Task: estimate the optB88-vdW result for hexagonal intermetallic Au3Zn (space group P-6m2).
Answer: mean density of states in a window of roughly ±0.2 eV centred on EF 0.302 states/eV per atom, Fermi velocity averaged over the Fermi surface 10.06 10⁵ m/s, shear modulus (VRH average) 34.19 GPa, Hill-averaged Young's modulus 95.53 GPa, C11 189.4 GPa and C12 142.6 GPa

Q: What does PBEsol give for cubic intermetallic ScPtCuIn (space group F-43m) (on the lattice of ScPtPdIn)?
A: The wavenumber of the lowest-lying optical phonon at the Brillouin zone centre (negative if imaginary) is 73.01 cm⁻¹, the EPC constant λ is 0.815 and the mean free path le of conduction electrons at room temperature is 3.208 nm.

Task: estimate the HSE06 result for Föppl-structure LiO (-1.5% uniaxial strain along [11-20], other dimensions held).
Answer: computed min. direct gap 4.208 eV
As measured, unstrained LiO (P63/mmc) has an optical gap of 3.0 eV (powder, 295 K, UV/Vis diffuse reflectance).

Task: estimate the PET-OMat-S (machine-learned potential) result for rhombohedral ZrNb2Si2C5 (space group R3m) (remark: doubtful: the cell is unstable against strain in DFT).
Answer: bulk modulus B 173 GPa

Q: What does r²SCAN+SOC give for orthorhombic intermetallic LaInAlSn (space group Pmmm)?
A: The volume per atom is 26 A^3/atom.

Task: estimate the r²SCAN result for cubic intermetallic TiPtZnIn (space group F-43m) (on the lattice of TiNiZnIn) (remark: without LO-TO splitting).
Answer: highest Γ-point phonon frequency 231 cm⁻¹

Q: What does PBEsol give for orthorhombic TaNbGe (tantalum niobium germanide) (space group Fmmm)?
A: The mean density of states in a window of roughly ±0.2 eV centred on EF is 0.635 states/eV per atom, the free-carrier plasma energy averaged over all directions is 3.284 eV and the ρ × λ (directional average) is 16.48 10⁻¹⁶ Ω m².

Q: What does PET-OMat-S+D3(BJ) (machine-learned potential) give for β-GaSe (space group P63/mmc) (-1% biaxial strain in the (10-10) plane) (remark: without LO-TO splitting)?
A: The highest Γ-point phonon frequency is 302 cm⁻¹.
Experimentally, unstrained GaSe (hexagonal layered (beta), P63/mmc) has a highest zone-centre phonon of 306.4 cm⁻¹ (single crystal, Raman scattering).

Q: What does PBEsol give for monoclinic Pb3CdSSe3 (space group Cm)?
A: The wavenumber of the lowest-lying optical phonon at the Brillouin zone centre (negative if imaginary) is 47.24 cm⁻¹.

Task: estimate the HSE06 result for tetragonal intermetallic NbPd2Zn (space group I4/mmm).
Answer: computed band gap Eg 0.0 eV

Q: What does PBEsol give for SrAl2HfO6 (space group R3)?
A: The shear modulus (VRH average) is 96.44 GPa, the Hill-averaged Young's modulus is 242.3 GPa, the C11 is 354.6 GPa, the C12 is 137.2 GPa and the C13 is 71.45 GPa.

Q: What does BLYP give for orthorhombic intermetallic Pt5Tl (space group Cmmm)?
A: The formation energy is 0.1 eV per atom.